First-principles data

yttrium tantalum niobium oxide (Y$_2$TaNbO$_8$) (C2) (uniaxial [100] strain of -2.4%) was studied in GGA-PBEsol, where its unit-cell edge length a equals 6.792 angstrom, its cell length b equals 10.95 angstrom, its c lattice constant equals 5.020 angstrom, its ρ equals 6.698 g cm⁻³, its average nearest-neighbour interatomic distance equals 1.957 angstrom and its shortest Nb nearest-neighbour distance equals 1.848 angstrom.
Within GGA-PBE, rutile RuO$_2$ (under 1.5 GPa pressure) is found to have a unit-cell edge length a of 4.513 angstrom, a c lattice constant of 3.118 angstrom, a ρ of 6.958 g cm⁻³, an average nearest-neighbour interatomic distance of 1.951 angstrom, a shortest O nearest-neighbour distance of 1.951 angstrom and a longest O bond length in the first coordination shell of 1.992 angstrom. In the lab, RuO2 (tetragonal, P42/mnm) at ambient pressure shows a = 4.51, c = 3.11 Å and a density of 7200 kg/m³.
MgZn intermetallic (Pm$\bar{3}$m) (under 7.5 GPa pressure) was studied in GGA-PBEsol, where its unit-cell edge length a equals 3.143 angstrom, its ρ equals 4.799 g cm⁻³, its average nearest-neighbour interatomic distance equals 2.722 angstrom, its shortest Mg nearest-neighbour distance equals 2.722 angstrom, its longest Mg bond length in the first coordination shell equals 2.722 angstrom and its ΔV/V equals -10.06 %.
Within GGA-PBE, ZrGeC$_2$ (P6$_3$mc) (under 6 GPa pressure) is found to have a unit-cell edge length a of 3.364 angstrom, a c lattice constant of 11.38 angstrom, a ρ of 5.595 g cm⁻³, an average nearest-neighbour interatomic distance of 2.038 angstrom and a ⟨d$_{NN}$⟩ (Zr site, 4-fold coordination) of 2.147 angstrom.
YPbPI2 (P-6m2) (under 2 GPa) was studied in PBE+D3(BJ), where its unit-cell edge length a equals 4.414 angstrom, its c lattice constant equals 11.20 angstrom, its ρ equals 5.104 g cm⁻³, its average nearest-neighbour interatomic distance equals 2.981 angstrom, its shortest Y nearest-neighbour distance equals 2.549 angstrom and its longest Y bond length in the first coordination shell equals 2.549 angstrom.
Within rev-vdW-DF2, tungsten molybdenum telluride (WMoTe$_4$) (P$\bar{3}$m1) (uniaxial [0001] strain of -1%) is found to have a unit-cell edge length a of 3.538 angstrom, a c lattice constant of 27.89 angstrom, a ρ of 8.679 g cm⁻³, an average nearest-neighbour interatomic distance of 2.733 angstrom, a shortest Te nearest-neighbour distance of 2.730 angstrom and a longest Te bond length in the first coordination shell of 2.736 angstrom.
Within GGA-PBEsol, lithium nickel silver oxide (Li$_3$Ni$_3$AgO$_8$) (R$\bar{3}$m) is found to have a unit-cell edge length a of 5.840 angstrom, a c lattice constant of 14.18 angstrom, a ρ of 5.148 g cm⁻³, an average nearest-neighbour interatomic distance of 1.952 angstrom, a shortest Ni nearest-neighbour distance of 1.883 angstrom and a longest Ni bond length in the first coordination shell of 2.070 angstrom.
Zn2SeTe (P-4m2) was studied in GGA-PBE, where its unit-cell edge length a equals 4.222 angstrom, its c lattice constant equals 5.946 angstrom, its ρ equals 5.286 g cm⁻³, its average nearest-neighbour interatomic distance equals 2.553 angstrom, its shortest Te nearest-neighbour distance equals 2.643 angstrom and its longest Te bond length in the first coordination shell equals 2.643 angstrom.
potassium indium chloride (K$_3$InCl$_6$) (Fm$\bar{3}$m) was studied in r²SCAN, where its unit-cell edge length a equals 10.84 angstrom, its ρ equals 2.322 g cm⁻³, its average nearest-neighbour interatomic distance equals 2.814 angstrom, its shortest K nearest-neighbour distance equals 2.909 angstrom and its longest K bond length in the first coordination shell equals 3.836 angstrom.
Within GGA-PBEsol, Cs$_2$SnBrI$_5$ (I4mm) (under biaxial strain of +2.4% in the (001) plane) is found to have a unit-cell edge length a of 8.319 angstrom, a c lattice constant of 11.13 angstrom, a ρ of 4.739 g cm⁻³, an average nearest-neighbour interatomic distance of 3.078 angstrom, a shortest Br nearest-neighbour distance of 2.630 angstrom and a longest Br bond length in the first coordination shell of 2.630 angstrom.
indium aluminum oxide (InAlO$_3$) (P6$_3$/mmc) (under biaxial strain of -1% in the (0001) plane) was studied in GGA-PBEsol, where its unit-cell edge length a equals 3.222 angstrom, its c lattice constant equals 12.00 angstrom, its ρ equals 5.843 g cm⁻³, its average nearest-neighbour interatomic distance equals 1.934 angstrom, its shortest O nearest-neighbour distance equals 1.860 angstrom and its longest O bond length in the first coordination shell equals 1.892 angstrom.
Within GGA-PBEsol, lead zirconium tin oxide (Pb$_2$ZrSnO$_6$) (Fm$\bar{3}$m) is found to have a unit-cell edge length a of 8.195 angstrom, a ρ of 8.692 g cm⁻³, an average nearest-neighbour interatomic distance of 2.212 angstrom, a shortest Sn nearest-neighbour distance of 2.038 angstrom and a longest Sn bond length in the first coordination shell of 2.038 angstrom.
Within DFT-LDA, tin hafnium oxide (SnHf$_3$O$_8$) (P3m1) (under biaxial strain of +1% in the (0001) plane) is found to have a unit-cell edge length a of 6.334 angstrom, a c lattice constant of 10.09 angstrom, a ρ of 3.707 g cm⁻³, an average nearest-neighbour interatomic distance of 1.920 angstrom, a shortest Sn nearest-neighbour distance of 1.921 angstrom and a longest Sn bond length in the first coordination shell of 1.925 angstrom.
Within GGA-PBEsol, LaY intermetallic (P$\bar{6}$m2) (under biaxial strain of +2.4% in the (0001) plane) is found to have a unit-cell edge length a of 3.698 angstrom, a c lattice constant of 5.720 angstrom, a ρ of 5.585 g cm⁻³, an average nearest-neighbour interatomic distance of 3.569 angstrom, a shortest Y nearest-neighbour distance of 3.569 angstrom and a longest Y bond length in the first coordination shell of 3.698 angstrom.
LaFe2AsN (Cmcm) was studied in GGA-PBEsol, where its unit-cell edge length a equals 3.829 angstrom, its cell length b equals 10.70 angstrom, its c lattice constant equals 6.826 angstrom, its ρ equals 8.067 g cm⁻³, its average nearest-neighbour interatomic distance equals 2.060 angstrom and its shortest As nearest-neighbour distance equals 2.407 angstrom. As measured, it has a = 3.799, b = 11.115, c = 7.187 Å (300 K, powder X-ray diffraction, on the paper's own axes).
Within GGA-PBE, strontium iron lead oxide (SrFe$_2$PbO$_6$) (P4/mmm) is found to have a unit-cell edge length a of 3.869 angstrom, a c lattice constant of 7.748 angstrom, a ρ of 7.194 g cm⁻³ and an average nearest-neighbour interatomic distance of 2.091 angstrom.
Mn$_3$PtNi$_8$ intermetallic (P4/mmm) (under biaxial strain of +3.6% in the (001) plane) was studied in GGA-PBE, where its unit-cell edge length a equals 3.760 angstrom, its c lattice constant equals 10.32 angstrom, its ρ equals 9.439 g cm⁻³, its average nearest-neighbour interatomic distance equals 2.531 angstrom, its shortest Ni nearest-neighbour distance equals 2.514 angstrom and its longest Ni bond length in the first coordination shell equals 2.659 angstrom.
sodium cadmium nickel fluoride (NaCdNi$_2$F$_7$) (Imma) was studied in PBE+U, where its unit-cell edge length a equals 7.251 angstrom, its cell length b equals 7.407 angstrom and its c lattice constant equals 10.38 angstrom.
Within GGA-PBEsol, YHfC4 (Pmmm) (+1% biaxial strain in the (001) plane) is found to have a unit-cell edge length a of 2.761 angstrom, a cell length b of 3.651 angstrom, a c lattice constant of 6.103 angstrom, a ρ of 8.515 g cm⁻³, an average nearest-neighbour interatomic distance of 1.892 angstrom and a shortest Y nearest-neighbour distance of 2.743 angstrom.
Within GGA-PBE, Sn$_2$SSe (Pmm2) (under biaxial strain of -2% in the (001) plane) is found to have a unit-cell edge length a of 4.109 angstrom, a cell length b of 5.842 angstrom, a c lattice constant of 4.370 angstrom, a ρ of 5.516 g cm⁻³, an average nearest-neighbour interatomic distance of 2.835 angstrom and a shortest Sn nearest-neighbour distance of 2.763 angstrom.
Ca2FeTl2O6 (Cmce) was studied in PBE+U, where its unit-cell edge length a equals 5.391 angstrom, its cell length b equals 20.56 angstrom and its c lattice constant equals 5.755 angstrom.
lithium molybdenum oxide (LiMo$_2$O$_4$) (Fd$\bar{3}$m) was studied in GGA-PBEsol, where its unit-cell edge length a equals 8.284 angstrom, its ρ equals 6.143 g cm⁻³ and its average nearest-neighbour interatomic distance equals 1.876 angstrom.
MgSr2TeO6 (P4/mmm) was studied in r²SCAN, where its unit-cell edge length a equals 3.955 angstrom, its c lattice constant equals 8.276 angstrom, its ρ equals 5.429 g cm⁻³, its average nearest-neighbour interatomic distance equals 2.056 angstrom, its shortest Mg nearest-neighbour distance equals 1.977 angstrom and its longest Mg bond length in the first coordination shell equals 1.977 angstrom.
Within r2SCAN+D3(BJ), ReSSe (P63mc) (at 1 GPa) is found to have a unit-cell edge length a of 3.197 angstrom, a c lattice constant of 12.41 angstrom, a ρ of 8.988 g cm⁻³ and an average nearest-neighbour interatomic distance of 2.426 angstrom.